At the PBE+D3 level, a sheet of As shows an electron affinity of 3.6 eV. According to GFN1-xTB (tight binding), willemite-II Si3N4 ((111) in-plane biaxial strain of -1.5%) has a volume of 10 Å³/atom. Measurements on unstrained Si3N4 (P63/m) find a volume of 10.39 Å³/atom (200 K, diffraction). According to GGA-PBEsol, orthorhombic tridymite (SiO2) (C2221) (-0.8% uniaxial strain along [100]) has a computed bandgap of 5.5 eV. When unstrained SiO2 (phase not stated) is measured, the band gap is 8.8 eV. At the PET-OMat-S (machine-learned potential) level, BaTiIr6Si4 (P6/mmm) shows a volume of 17 Å³/atom. At the PBE+D3(BJ) level, ordered MoS1.5Te0.5 (P3m1) (uniaxial [0001] strain of -1.5%) shows an average transverse strain of 0.087 %. At the GGA-PBEsol level, ordered Ge0.875Sn0.125 (P3m1) shows a formation energy of 0.0 eV atom⁻¹. At the SCAN level, Hg5STe4 (I4/mmm) (at 1.5 GPa) shows a DOS within ~0.2 eV of EF of 0.532 states/eV per atom. According to GGA-PBEsol, Zr3Si2O10 (C2/m) has a computed lowest direct bandgap of 2.921 eV. At the GGA-PBEsol level, SnCuAg2 (Pmm2) (shear strain of +3% between the [001] and [100] directions) shows a DOS within ~0.2 eV of EF of 0.259 states/eV per atom, a ΔE vs. the undeformed cell of 1.433 meV atom⁻¹ and a shearing stress (τ) of 0.931 GPa. At the vdW-DF level, CdIr4 (R-3m) ((0001) in-plane biaxial strain of -1.5%) shows a computed bandgap of 0.0 eV. According to GGA-PBEsol, TiVSi4 (F222) has a DOS within ~0.2 eV of EF of 0.330 states/eV per atom. At the GGA-PBE level, ordered NaMg0.5Cd0.5 (P6_3/mmc) (uniaxial [1-100] strain of +3%) (remark: without LO-TO splitting) shows a top zone-centre optical mode of 190 cm-1. According to PW91, NiK2O2 (I4/mmm) ((001) in-plane biaxial strain of -2.4%) has a magnetic moment of 0.4 μ_B/atom. According to r²SCAN+rVV10, tausonite (TiSrO3) (uniaxial [110] strain of +2%) has a harmonic average of the effective mass of holes over crystal directions of 1.171 m_0, a ΔE vs. the undeformed cell of 4.413 meV atom⁻¹ and a σ (uniaxial, tension positive) of 5.929 GPa. At the PBE0 level, CdZnS2 (P3m1) shows a computed lowest direct bandgap of 3.006 eV. According to GGA-PBE, ordered Hf0.5Zr0.5O2 (P2_1/m) (ε_biax = +2% in the (001) plane, all other strains zero) has an electron effective mass of 0.87 m_0. According to GGA-PBE, PdCa2O2Cl2 (I4/mmm) has a formation energy of -2.0 eV atom⁻¹. According to GGA-PBE, CaCu5-type Co5La (ε_biax = +2% in the (0001) plane, all other strains zero) has a DOS within ~0.2 eV of EF of 1.750 states/eV per atom, a spin polarization near EF of -81.39 %, a largest atomic spin magnetic moment of 1.547 μ_B and an average in-plane stress (tensile positive) of 4.777 GPa. Measurements on unstrained Co5La (P6/mmm) find an ordered moment of 1.6 μB (for Co, 293 K, time-of-flight neutron powder diffraction). According to PET-OMAD-S (machine-learned potential), ordered W0.5Mo0.5N (P3m1) (P3m1 atomic arrangement with 6% mixed pairs) has an elastic tensor component C44 of 213.7 GPa, a frequency of the highest optical mode at Γ in the computed cell of 633.8 cm-1 and a total energy with respect to the P3m1 configuration with 12% unlike-atom pairs of 4.687 meV atom⁻¹. At the RPBE level, ZnGeN2 (R3m) shows a shear modulus (VRH average) of 66.09 GPa, a Young's modulus E in the Hill approximation of 168.9 GPa, an elastic tensor component C11 of 231.3 GPa, an elastic tensor component C12 of 97.91 GPa, an elastic tensor component C13 of 59.26 GPa and an elastic tensor component C33 of 246.3 GPa. According to r²SCAN, cubic CdCsBr3 has a volume of 34 Å³/atom. Measurements on CdCsBr3 (Pm-3m) find a volume of 30.28 Å³/atom (diffraction). According to GGA-PBEsol, a sheet of MoTaSe2S2 (remark: doubtful) has a work function of 5.6 eV. According to r²SCAN, Zr4CN3 (Cmmm) has a formation energy of -1.8 eV atom⁻¹. At the GGA-PBEsol level, Sn4AuGd2 (P-4m2) (uniaxial [100] strain of +1.2%) shows a magnetic moment of 2.0 μ_B/atom.